Formula & Symmetry & Case & lab value & Method & Result \\
\hline
Ruddlesden–Popper Sr4Ti3O10 & - & - & - & G0W0 from r2SCAN (with r2SCAN's spin-orbit coupling added) & computed min. direct gap (G0W0, incl. SOC) 4.11 eV; computed direct QP gap minus fundamental QP gap (G_0W_0, SOC included) 0.40 eV \\
Y6TeO12 & #148 & (0001)-oriented surface & - & r2SCAN meta-GGA & ionization energy 6.3 eV \\
Ti2Ni-type Hf2Rh & - & - & formation enthalpy = -201 kJ/mol (give or take 0.016) & r2SCAN+rVV10 & ΔHf -0.6 eV/atom \\
CdAlSbS & #160 & neutral V_S & - & r2SCAN meta-GGA & change in net magnetic moment per vacancy 0.00 μB \\